DFT results

compound & space group & system & functional & result & experimental value \\
\hline
tetragonal Ag2InGaS4 & I-4 & - & DFT-r2SCAN & wave-like tunneling fraction of the lattice thermal conductivity at room temperature calculated with r2SCAN 13 %; mean relative phonon linewidth at room temperature (r2SCAN) 3.5 %; r2SCAN-BTE phonon thermal conductivity at room temperature, maximised over all directions 0.80 W/(m·K); r2SCAN BTE mean free path Λ50 at 50% thermal conductivity accumulation at room temperature 14.9 nm; directionally averaged lattice thermal conductivity κl at room temperature for a monoisotopic composition (Peierls–Boltzmann equation, r2SCAN) 0.78 W/(m·K); 4-phonon to total scattering rate ratio for heat-carrying modes (phonon BTE, r2SCAN, 300 K) 35 % & - \\
triclinic NaZn3GaO5 & P1 & - & DFT-r2SCAN & net magnetization 0.00 μB/atom & - \\
NbW3 & Fm-3m & - & PBEsol, Reuss's bound at 300 K & Reuss-averaged bulk modulus at room temperature (PBEsol) 283 GPa & - \\
GaS & C2/m & - & DFT-r2SCAN & high-frequency dielectric constant 5.83 & GaS (beta, hexagonal layered, P63/mmc): electronic permittivity = 6.54 (single crystal, in the basal plane, 300 K, refractive index dispersion from transmission and reflection) \\
tetragonal ThHgBiN & P4/nmm & - & DFT (LDA) & computed electronic band gap 0.00 eV & - \\
AgZn3 & P63/mmc & - & PET-OMAD, quasi-harmonic to first order (on a structure that the potential relaxed and DFT didn't) & orientationally averaged coefficient of linear thermal expansion α at room temperature from a machine-learned interatomic potential 6.9 ppm/K; MLIP-predicted mean CLTE, 300 K to 1000 K 7.2 ppm/K; thermodynamic Grüneisen parameter at room temperature computed with a machine-learned interatomic potential 0.81; linear thermal expansion coefficient along the a axis at room temperature from a machine-learning potential 16.2 ppm/K; linear thermal expansion coefficient along the b axis at room temperature from a machine-learned potential 16.2 ppm/K; axial thermal expansivity (1/c)(dc/dT) at room temperature from an ML potential -11.6 ppm/K & - \\
rhombohedral ScHI2 & R3m & - & r2SCAN+D4 & E_form -1.14 eV per atom & - \\
tetragonal NaIr2Si2 & I4/mmm & - & anisotropic Eliashberg theory in PBEsol & critical temperature within the anisotropic Migdal–Eliashberg formalism 0.5 K & - \\
orthorhombic LiBi3O4I2 & Amm2 & - & DFT-r2SCAN & atomic volume 21.1 Å^3/atom & - \\
monoclinic Sb2OF4 & Cm & - & the Bethe-Salpeter equation (on r2SCAN's bands) & BSE binding energy of the lowest singlet exciton 1.173 eV; energy of the first bright exciton relative to the lowest singlet exciton 0.000 meV; total oscillator strength of the lowest bright exciton 0.45 per nm³; first bright exciton's oscillator strength in its most strongly absorbed polarisation 1.4 per nm³; singlet–triplet energy gap ΔEST 1386.6 meV & - \\
rhombohedral Ca2Rh3P & R-3m & - & isotropic Eliashberg theory in PBEsol & isotropic Eliashberg Tc 1.5 K & - \\
monoclinic Be2PH2Cl3 & C2 & - & DFT-r2SCAN & net magnetization 0.00 μB/atom & - \\
K2Sn2O3 & I213 & - & r2SCAN, of the electrons alone, at long wavelengths & Δn 0.000; index of refraction 2.177 & - \\
orthorhombic Pb3O2(CO3) & Pna2_1 & - & DFT-HSE06 & computed min. direct gap 3.59 eV & - \\
CuI3 & Cm & - & r2SCAN+rVV10 & atomic volume 33.7 Å^3/atom & - \\
tetragonal AuPbBi & I4mm & - & anisotropic Eliashberg theory in PBEsol & critical temperature within the anisotropic Migdal–Eliashberg formalism 4.3 K & - \\
tetragonal KRh2P2 & I4/mmm & wavelength: 633, thickness: 10 & DFT-PBEsol & chroma 8; total solar absorptance of a smooth, flat surface 59 %; luminous transmittance T_lum at a film thickness of 10 nm 36 %; width of the photon-energy interval showing hyperbolic behaviour 0.17 eV & - \\
L12 TiCo3 & - & - & DFT-r2SCAN & degree of spin polarization of the current -53 %; minimum plasma frequency over all directions 4.67 eV; maximum plasma frequency over all directions 4.67 eV; ρλ 9.0 10⁻¹⁶ Ω m²; ρλ figure of merit along the optimum axis 9.0 10⁻¹⁶ Ω m²; ρ × λ (worst-case axis) 9.0 10⁻¹⁶ Ω m² & - \\
orthorhombic CoNiBe3 & Cmcm & - & DFT-r2SCAN & ρ_calc 5.72 g cm⁻³; E_compound − E_competing phases 16 meV per atom; E_coh per atom 4.47 eV per atom; total DOS at the Fermi energy 0.21 per eV per atom & - \\
tetragonal Ta4SiP & P4/mcc & - & DFT-PBEsol & atomic volume 15.5 Å^3/atom & - \\
orthorhombic La2NBr2F & Ibam & - & Boltzmann equation in r2SCAN & coherence fraction κC/(κP + κC) at room temperature from r2SCAN BTE calculations 7 %; r2SCAN direction-averaged lattice thermal conductivity κL at room temperature 2.53 W/(m·K); ratio of κL in the most conductive direction to that in the least conductive at room temperature (Boltzmann transport, r²SCAN) 4.40; lattice thermal conductivity along the least conductive direction at room temperature (BTE, r2SCAN) 0.97 W/(m·K); r2SCAN BTE mode-averaged phonon linewidth normalized by frequency at room temperature 2.1 % & - \\
rhombohedral NaAgSn2Te3 & R3m & - & r2SCAN+rVV10 & ρ_calc 5.98 g cm⁻³; E_compound − E_competing phases 75 meV per atom; E_coh per atom 3.04 eV per atom & - \\
monoclinic ScOF & - & - & r2SCAN, averaged at 300 K & ⟨mh*⟩ 1.80 m_0 & - \\
Ta2NbN3S3 & P-1 & - & G0W0 with spin-orbit coupling & computed electronic band gap 1.50 eV & - \\
CaCdIn2 & P4/mmm & - & DFT-r2SCAN & atomic volume 25.1 Å^3/atom & - \\
tetragonal BiSn2Te2 & I4/mmm & temperature: 800 & PET-MAD, by classical dynamics & mean linear thermal expansion coefficient from 300 to 800 K by molecular dynamics with a universal interatomic potential 22.6 ppm/K & - \\
LiTl4F5 & I4/m & - & DFT-r2SCAN & ρ_calc 8.38 g cm⁻³; E_compound − E_competing phases 11 meV per atom; E_coh per atom 3.56 eV per atom & - \\
Rh3PbBi2 & P6/mmm & - & DFT-r2SCAN & computed electronic band gap 0.00 eV & - \\
orthorhombic K2CuAs2 & Cmcm & - & the learned potential PET-MAD, at its own relaxed structure and not DFT's & mean atomic volume of the MLFF-optimized structure 25.57 Å^3/atom; E_f (MLIP energies, MLIP-relaxed geometries) -0.332 eV per atom; MLIP energy above competing phases (MLIP-relaxed structures) 149 meV per atom & - \\
cubic BaBi3 & Pm-3m & - & PBEsol, at 300 K with vibrations & PBEsol volume at room temperature including vibrational effects 33.31 Å^3/atom & - \\
cubic MgTlH3 & Pm-3m & - & DFT-r2SCAN & atomic volume 13.0 Å^3/atom & - \\
O3-NaScO2 & R-3m & - & DFT-HSE06 & computed min. direct gap 6.55 eV & - \\